| formula | space group | case | functional | remark | volume [Å³/atom] | lab value |
|---|---|---|---|---|---|---|
| BaSrNb2O6 | No. 123 | P = 3 GPa | PBE | - | 13.5 | - |
| LaTiPt2 | No. 225 | - | PBEsol | not the ground state | 19.6 | - |
| As2Sb2SeTe5 | No. 6 | - | PET-MAD-S 1.6 (machine-learned potential) | - | 30.8 | - |
| fluorite-type BaCl2 | - | uniaxial [001] strain of +1.5% | LDA | - | 30.8 | unstrained BaCl2 (Fm-3m): volume = 32.95 Å³/atom (diffraction) |
| Cu6SnGe | Pmm2 | - | PET-OMAD-S (machine-learned potential) | - | 13.0 | - |
| Ga3AlP3As | No. 8 | +2% equibiaxial strain in (001) | GFN1-xTB (tight binding) | - | 22.9 | - |
| wurtzite ZnS | P63mc | - | PBE | - | 20.2 | volume = 19.81 Å³/atom (diffraction) |
| cubic perovskite SrRuO3 | - | - | PBE | - | 12.5 | SrRuO3 (Pnma): volume = 12.08 Å³/atom (diffraction) |
| ZnTe | No. 186 | P63mc configuration 1 prior to optimization | SevenNet-l3i5 (machine-learned potential) | - | 29.6 | ZnTe (F-43m): volume = 28.22 Å³/atom (diffraction) |
| ordered IrGe0.25Si0.75 | No. 146 | - | LDA | - | 13.3 | - |
| NaLiCu2Se2 | No. 71 | +2% equibiaxial strain in (001) | PBEsol | - | 25.5 | - |
| Ga4Al2P5Sb | No. 8 | - | PBEsol | - | 21.5 | - |
| Pb2AlNbO6 | No. 25 | +1.5% equibiaxial strain in (001) | LDA | - | 12.1 | - |
| Mg5ZnO6 | No. 12 | - | PET-OMAD-S (machine-learned potential) | - | 9.4 | - |
| WZ InAs | - | - | r2SCAN+SOC | - | 28.5 | InAs (F-43m): volume = 27.79 Å³/atom (diffraction) |
| In3GaTe2S2 | No. 156 | +1.5% equibiaxial strain in (0001) | optB88-vdW | - | 31.4 | - |
| CuInGeSe4 | No. 82 | +2% equibiaxial strain in (001) | PBE+D3(BJ) | - | 25.5 | - |
| ZrMo3N4 | No. 164 | P3m1-type order, 12% pairs of dissimilar atoms | r2SCAN+rVV10 | - | 10.4 | - |
| CuPt-ordered InGaSb2 | R3m | at 4 GPa | LDA | - | 29.1 | - |
| RuSi2 | No. 225 | - | PET-MAD-S 1.6 (machine-learned potential) | - | 14.8 | - |
| Ni3Cu | No. 166 | - | EAM (force field) | - | 11.2 | - |
| KYHf2O6 | No. 123 | - | r2SCAN | - | 13.3 | - |
| MoReS2Te2 | No. 187 | - | PBE+D3(BJ) | - | 20.8 | - |
| CaZn2Ga2 | No. 129 | - | PBEsol | - | 18.6 | - |
| GeSb2Se4 | No. 166 | -0.75% equibiaxial strain in (0001) | PBEsol | - | 23.4 | - |
| NbIr | No. 51 | - | r2SCAN | - | 16.0 | NbIr (P4/mmm): volume = 15.67 Å³/atom (diffraction) |
| ilmenite-type MnGeO3 | R-3 | - | SevenNet-l3i5 (machine-learned potential) | - | 10.9 | MnGeO3 (Pbca): volume = 12.07 Å³/atom (diffraction) |
| AgTlI2 | I4/mcm | - | SevenNet-0 (machine-learned potential) | - | 35.6 | volume = 33.30 Å³/atom (diffraction) |
| HfN | P63/mmc | at 10 GPa | LAK | - | 11.4 | HfN (Fm-3m) at ambient pressure: volume = 11.53 Å³/atom (diffraction) |
| CeAg2P2 | No. 129 | - | MACE-MPA-0 (machine-learned potential) | - | 20.3 | - |
| SnSi3CGe3 | Cm | +2% uniaxial strain along [100] | PBEsol | - | 19.5 | - |
| Hf2Zr2N3 | No. 160 | -0.8% equibiaxial strain in (0001) | PBE | - | 13.5 | - |